Q: What does r²SCAN+rVV10 give for a randomly mixed alloy of Pb₀.₄₈₉Mg₀.₅₁₁Se (space group #225)?
A: The volume is 25 Å³ per atom.

Task: estimate the r2SCAN result for a randomly mixed alloy of Ba(Mg₀.₂₅Ag₀.₇₅)₂Ge₂ (space group #139).
Answer: volume 23 Å³ per atom

Q: What does r²SCAN+rVV10 give for Na₃SiSe₄ (space group #14)?
A: The volume is 26 Å³ per atom.

Q: What does r2SCAN give for CoTaP (space group #62)?
A: The volume is 13 Å³ per atom.

Q: What does r²SCAN+rVV10 give for MoMgO₄ (space group #15)?
A: The volume is 12 Å³ per atom.
In the lab, MoMgO4 (C2/m) shows a volume of 13.23 Å³/atom (293 K, diffraction).

Q: What does r2SCAN give for Sr2Au3Ga5 (space group Ibam)?
A: The volume is 21 Å³ per atom.

Task: estimate the r2SCAN result for cubic TaN.
Answer: volume 11 Å³ per atom
In experiments on TaN (P6/mmm), the volume is 11.28 Å³/atom (diffraction).

Q: What does r2SCAN give for Be₃ZnTe₄ (space group #215)?
A: The volume is 24 Å³ per atom.

Q: What does r²SCAN+rVV10 give for MoTaS₄ (space group #8)?
A: The volume is 19 Å³ per atom.

Task: estimate the r2SCAN result for a randomly mixed alloy of Nb₀.₂₃₃W₀.₇₆₇B (space group #63).
Answer: volume 11 Å³ per atom

Q: What does r²SCAN+rVV10 give for a randomly mixed alloy of CdSTe (Te fraction 0.25) (space group #186)?
A: The volume is 27 Å³ per atom.

Q: What does r²SCAN+rVV10 give for a random alloy of Cd0.938Cr0.062Se (space group P63mc)?
A: The volume is 28 Å³ per atom.

Q: What does r2SCAN give for D024 Pd₃Ti (space group #194)?
A: The volume is 15 Å³ per atom.
In the lab, Pd3Ti (Pm-3m) shows a volume of 13.94 Å³/atom (diffraction).

Q: What does r²SCAN+rVV10 give for a randomly mixed alloy of Hf(S₀.₉₃₆O₀.₀₆₄)₂ (space group #164)?
A: The volume is 22 Å³ per atom.

Task: estimate the r2SCAN result for Sc₆SiTe₅ (space group #12).
Answer: volume 25 Å³ per atom

Task: estimate the r²SCAN+rVV10 result for ordered Sb₂Se₀.₇₅S₂.₂₅ (space group #2).
Answer: volume 25 Å³ per atom

Q: What does r²SCAN+U give for a randomly mixed alloy of LaV₀.₂₅Ti₀.₇₅O₃ (space group #62)?
A: The volume is 13 Å³ per atom.

Task: estimate the r2SCAN result for a random alloy of Ga0.867Mo0.133As (space group F-43m).
Answer: volume 23 Å³ per atom

Q: What does r²SCAN+rVV10 give for a randomly mixed alloy of CdZnS (Cd fraction 0.625) (space group #186)?
A: The volume is 23 Å³ per atom.

Task: estimate the r²SCAN+rVV10 result for Ag₂P₂O₅F₂ (space group #15).
Answer: volume 13 Å³ per atom

Task: estimate the r2SCAN result for a randomly mixed alloy of Ge₀.₇₃₈Si₀.₂₆₂O₂ (space group #136).
Answer: volume 9 Å³ per atom

Q: What does r2SCAN give for Sr₂BN₂F (space group #62)?
A: The volume is 16 Å³ per atom.
In the lab, it shows a volume of 16.40 Å³/atom (diffraction).

Q: What does r2SCAN give for PrMnO3 (space group Pnma)?
A: The volume is 12 Å³ per atom.
As measured, PrMnO3 (Pnma) has a volume of 12.15 Å³/atom (diffraction).

Q: What does r2SCAN give for a randomly mixed alloy of (Ga₀.₇₅Ag₀.₂₅)₂O₃ (space group #12) (remark: The cell didn't keep the structure that is given, since its atoms moved up to 0.9 Å from their sites, so its values are those of a distorted form)?
A: The volume is 11 Å³ per atom.

Task: estimate the r²SCAN+U+rVV10 result for VSnI₄ (space group #12).
Answer: volume 37 Å³ per atom

Q: What does r2SCAN give for rutile PdO₂?
A: The volume is 11 Å³ per atom.

Q: What does r2SCAN give for a random alloy of Cu0.875Ag0.125GaSe2 (space group I-42d)?
A: The volume is 22 Å³ per atom.

Task: estimate the r2SCAN result for a randomly mixed alloy of Ga₀.₉₂₃B₀.₀₇₇N (space group #216).
Answer: volume 11 Å³ per atom

Q: What does r²SCAN+U give for a randomly mixed alloy of Y₂Mo₁.₅Ti₀.₅O₇ (space group #227) (remark: The cell didn't keep the structure that is given, since the atoms of one kind of site moved 0.10 Å together, so its values are those of a distorted form)?
A: The volume is 12 Å³ per atom.

Task: estimate the r²SCAN+rVV10 result for Ca₄Se₃ (space group #166).
Answer: volume 29 Å³ per atom

Task: estimate the r²SCAN+rVV10 result for Sb₂Te₃ (space group #12).
Answer: volume 33 Å³ per atom
When Sb2Te3 (R-3m) is measured, the volume is 31.24 Å³/atom (diffraction).

Task: estimate the r²SCAN+rVV10 result for Ba₃Sb (space group #11).
Answer: volume 54 Å³ per atom